SrTi2HfO6 in P4/mmm; MACE-MPA-0 (machine-learned potential); lowest optical phonon frequency at Γ (imaginary shown as negative): -179.3 cm⁻¹
tetragonal Cr₈Co in I4/mmm, +4.5% isotropic strain within the (001) plane; MEAM (force field); ΔE vs. the undeformed cell: 42.52 meV atom⁻¹; ⟨σ_∥⟩ (tension positive): 11.46 GPa
rhombohedral SbSe₂ in R3̄m; HSE06+D3(BJ); theoretical band gap E_g: 0.00 eV
bismuthinite (Bi₂S₃), -3% uniaxial deformation along [001]; HSE06+D3(BJ); theoretical band gap E_g: 1.93 eV [observed: unstrained Bi2S3 (Pnma): band gap = 1.3 eV (direct)]
monoclinic Ni₃AgSn₂Sb in Cm, +3% isotropic strain within the (100) plane; hybrid DFT (HSE06); theoretical band gap E_g: 0.00 eV
triclinic Co₂NiIr₂Al₅ in P1̄; r2SCAN+rVV10 (remark: doubtful: it includes the strain energy of another functional's geometry); heat of formation: -0.74 eV/atom
monoclinic Ni₃Ag₆InSb in Cm, +1% [010] uniaxial strain, lateral dimensions fixed; hybrid DFT (HSE06); theoretical band gap E_g: 0.00 eV
HfMnAu6 in C2/m, +2.4% uniaxial strain along [010]; hybrid DFT (HSE06); DOS within ~0.2 eV of E_F: 0.276 states/eV per atom; spin polarisation in the vicinity of the Fermi level: 1.67 %; largest local spin magnetic moment μ_spin: 4.613 μB; ΔE vs. the undeformed cell: 2.126 meV atom⁻¹; uniaxial normal stress (compression negative): 1.619 GPa
CsK3S2 in P-4m2; vdW-DF-C09; lowest optical phonon frequency at Γ (imaginary shown as negative): 58.62 cm⁻¹
monoclinic In₃GaAl₂As₆ in Cm; vdW-DF-cx; directionally averaged hole effective mass (harmonic mean): 0.070 m0; median optical transition energy E_med: 3.326 eV
YZrSbO6 in P-31m; HSE12 (remark: doubtful: it includes the strain energy of another functional's geometry); relative energy vs. P312 ordering: 21.12 meV atom⁻¹
tetragonal Ni₃Ir₄ in I4/mmm; MACE-MPA-0 (machine-learned potential); elastic stiffness constant C44: 171.0 GPa; ν_H: 0.296; polycrystalline longitudinal sound velocity: 5.448 km s⁻¹; transverse acoustic velocity v_T in polycrystalline form: 2.934 km s⁻¹; Debye temperature from elastic constants: 412.9 K
monoclinic LuC₂ in C2/c, constrained to the GdC₂ lattice; DFT (r2SCAN); DOS within ~0.2 eV of E_F: 0.278 states/eV per atom
orthorhombic VFeIrNi in Pmmm; PBEsol+DMFT; theoretical band gap E_g: 0.00 eV
rhombohedral ordered InAs₀.₇₅Sb₀.₂₅ in R3m; PET-MAD-S 1.6 (machine-learned potential); heat of formation: -0.33 eV/atom
triclinic C₂₂H₁₀Cl₄N₂ in P1̄; r2SCAN+D3(BJ); cell volume per atom: 12.1 Å³/atom [observed: volume = 12.57 Å³/atom (174 K, diffraction)]